cubic NbC, (001) slab, t_film = 13.4 Å by DFT (PBE) -> work function 3.73 eV [expt.: NbC (Fm-3m): work function 4.02 eV (298 K)]
BiBaO2Br [I4mm], (100) slab, t_film = 4.1 Å by HSE06 hybrid DFT -> electron affinity 2.50 eV
SnPtS2Se2 [P2/m], sheet, 3 layers by MACE-MPA-0+D3(BJ) (machine-learned potential) -> cleavage energy 0.53 J/m2
MoSeTe [P21/m], nanosheet, number of layers: 1 by DFT (PBE) -> density of states within about 0.2 eV of the Fermi level 0.329 states/eV per atom
HfSiTe4 [Cmc21], (110) slab, t_film = 7.6 Å by DFT (PBE) -> surface energy 0.52 J/m2
Re2WMoTe8 [Pm] by DFT-LDA (remark: doubtful: it includes the strain energy of another functional's geometry) -> energy of mixing from W3MoTe8 and Re3MoTe8 in the Pm structure -7.961 meV/atom
VScSi2 [Pmn21], (100) slab, t_film = 7.2 Å by DFT (PBEsol) (remark: doubtful: it includes the strain energy of another functional's geometry) -> surface energy 1.93 J/m2
ordered Mg0.6Zn0.4O [I4/mmm], (110) slab, t_film = 4.2 Å by MACE-MPA-0 (machine-learned potential) -> surface energy 0.70 J/m2
NbTiB2 [Pmn21], (100) slab, t_film = 7.7 Å by DFT (PBE) -> work function 3.86 eV
ordered Al1.5Ga0.5O3 [R3], substitutional Cd on the Ga site (Cd_Ga), 1/4 substitution by DFT (PBEsol) -> substitution energy 4.56 eV
1T-SnS2, nanosheet, number of layers: 4 by r2SCAN+D3(BJ) -> electron affinity 5.21 eV [expt.: SnS2 (P-3m1): electron affinity 4.16 eV (single crystal, 300 K, slight surface contamination, possible band bending, XPS and IPES)]
TaS2 [R-3m], sheet, 4 layers by RPBE -> work function 4.98 eV [expt.: TaS2 (P63/mmc): work function 5.6 eV]
wurtzite InAs [P63mc], (10-10) slab, t_film = 11.1 Å by PET-OMat-S (machine-learned potential) -> surface energy 0.39 J/m2 [expt.: InAs (F-43m): surface energy 0.43 J/m² (single crystal, (110) face, indentation)]
lithium niobite (NbLiO2), neutral O vacancy defect (Vac_O), 32-atom supercell, elemental reference states by DFT (PBE) (remark: doubtful: it includes the strain energy of another functional's geometry) -> formation energy 5.84 eV
Al4PAs2Sb [Cm], (010) slab, t_film = 8.1 Å by DFT (PBEsol) -> ionization potential 5.32 eV
SiGe [C2/m], (001) surface, 13.4 Å film, hydrogen-capped by DFT (PBEsol) -> surface energy relative to the bulk and H2 molecules 0.385 J/m²